Within MS1, triclinic C2N2NiS2 (space group P-1) is found to have a maximum local spin moment of 1.529 μ_B. Experimentally, C2N2NiS2 (C2/m) has an ordered moment of 1.75 μB (for Ni, 1.5 K, neutron powder diffraction).

Zn2Mn2S3Te (space group Pm) was studied in r2SCAN, where its maximum local spin moment equals 4.252 μ_B.

Within PBEsol, tetragonal Co2Yb (space group I41/amd) is found to have a maximum local spin moment of 1.381 μ_B.

Within r2SCAN, monoclinic Ba3IrO6 (space group C2/m) (remark: not the ground state) is found to have a maximum local spin moment of 1.387 μ_B.